Co3Pt3Cu (R3m), Fe_Co (site 1 of 3), x_Fe = 16.7% by TM => density of states within about 0.4 eV of the Fermi level 0.969 states/eV per atom, spin polarisation near the Fermi level -58.28 %, net spin moment of the cell 14.21 μB, largest spin moment on one atom 2.891 μB
FrYO2 (P63/mmc), neutral Fr vacancy, 32-atom cell by r²SCAN => mean outward shift of the defect site's first shell of neighbours 0.088 Å, largest shift of a host atom 0.091 Å
ZrTiCu, (110) film, about 9 Å thick by HISS => density of states within about 0.2 eV of the Fermi level 0.972 states/eV per atom
stannite Cu2ZnGeS4 (I-42m), Ag substituting for Cu, 1 in 8 by MN12-SX => calculated widest gap near the Fermi level 1.418 eV, calculated gap between filled and empty levels 1.418 eV [measured: undoped Cu2ZnGeS4 (stannite, I-42m): band gap = 2.25 eV (300 K, direct)]
TiPd6Bi (P4/mmm), neutral Ti_Bi, 32-site supercell, all Δμ = 0 relative to the elemental phases by HSE (remark: doubtful: it includes the strain energy of another functional's geometry) => defect formation energy -1.21 eV
LiZrRhPb (F-43m), neutral V_Zr, simulation box of 32 atoms by PBEsol+DMFT => largest lasting moment of a d shell in the paramagnet 0.044 μB, largest instantaneous moment of a d shell 1.192 μB
Pt2In3, (0001) film, about 11 Å thick, with Zn for the outermost In by DFT-LDA => density of states within about 0.2 eV of the Fermi level 0.389 states/eV per atom
Ir2Rh (Immm) by r2SCAN+SOC => density of states within about 0.2 eV of the Fermi level 0.937 states/eV per atom, mean Fermi velocity 5.277 10⁵ m/s
ZrPdSn(010) slab (Pnma), slab thickness = 9.0 Å by GGA-PBEsol => calculated band gap 0.00 eV
V3Ni2(001) slab (I4/mmm), slab thickness = 9.5 Å by vdW-DF => calculated band gap 0.00 eV
La4AuZn2Al (C2/m) by GGA-PBEsol => volume 25.6 Å³ per atom
L12 Fe3Ge, Co_Ge, site fraction 1/8 by r²SCAN => density of states within about 0.4 eV of the Fermi level 0.532 states/eV per atom, spin polarisation near the Fermi level -20.33 %, largest spin moment on one atom 2.744 μB
hcp Ag (P63/mmc) by OFR2 => density of states within about 0.4 eV of the Fermi level 0.278 states/eV per atom
Mg3Y3RhPd2(10-10) slab (P-62m), slab thickness = 12.6 Å by GGA-PBEsol => surface energy 1.22 J/m²
Ca12Sn3SiO4 (Im-3m) by r²SCAN => energy of formation -1.77 eV per atom
Ca2ZnGa3Al4 (P-4m2) by HISS (remark: doubtful) => density of states within about 0.4 eV of the Fermi level 0.174 states/eV per atom
ordered Sn0.5Ge0.25Si0.25 (C2/m) by rMS-RPBEl => calculated band gap 0.00 eV
Au2Sb(11-20) slab (P63/mmc), slab thickness = 6.2 Å by r²SCAN => calculated band gap 0.00 eV
FePd3 (R-3m) by SevenNet-l3i5 (machine-learned potential) => volume 14.8 Å³ per atom
RbAgCl3 (C2/c) by HSE => calculated band gap 0.00 eV
AsO2 (Pnma) by SevenNet-0+D3(BJ) (machine-learned potential) => volume 13.9 Å³ per atom [measured: volume = 13.63 Å³/atom (diffraction)]
ZnO (Pnma) by Tersoff (force field) => volume 12.3 Å³ per atom [measured: ZnO (P63mc): volume = 11.90 Å³/atom (293 K, diffraction)]
In2SbAsSn2S2 (Pm) by r²SCAN => density of states within about 0.4 eV of the Fermi level 0.104 states/eV per atom, energy of mixing from InSbSnS and InAsSnS in the R3m structure 2.910 meV/atom
ordered PtSSe0.5Te0.5 (Cm), Bi_Pt (next to 1 S, 2 Se and 3 Te), site fraction 1/12 by rVV10 => density of states within about 0.4 eV of the Fermi level 0.268 states/eV per atom
Nb5Si3 (Fmmm), Mn_Si (site 2 of 3), site fraction 1/12 by r²SCAN => lattice constant a 9.339 Å, lattice constant b 9.327 Å, lattice constant c 11.90 Å, mean distance from the doped site to its 9 nearest neighbours 2.622 Å, change in volume per atom 0.591 %
Zn3Al (I4/mmm), neutral Zn_Al, Zn-rich environment, 32 atoms per supercell by r²SCAN => defect formation energy 0.14 eV
Ru4FeGa5 (P4/mmm), (110) surface, 6.3 Å film by r²SCAN => net moment 0.43 μB per atom
hexagonal CsVCl3 (P63/mmc), (11-20) surface, 10.8 Å film by HISS (remark: not the ground state; doubtful: it includes the strain energy of another functional's geometry) => surface energy 0.16 J/m²
Li5NbO5 (C2/c), neutral V_Li (site 1 of 3), simulation box of 44 atoms by r²SCAN => mean outward shift of the defect site's first shell of neighbours 0.078 Å, largest shift of a host atom 0.217 Å
ordered In0.8Ga0.2N (R3m), Sb_N (site 5 of 5), site fraction 1/15 by DFT-LDA (remark: doubtful: it includes the strain energy of another functional's geometry) => substitution energy 3.99 eV
GaAlSeS (P3m1), sheet, 1 layer by rVV10 (remark: doubtful) => ionization potential 5.62 eV
Ca2NiZn7 (C222), Ag_Zn (site 2 of 5), site fraction 1/21 by GGA-PBEsol (remark: doubtful) => density of states within about 0.4 eV of the Fermi level 0.462 states/eV per atom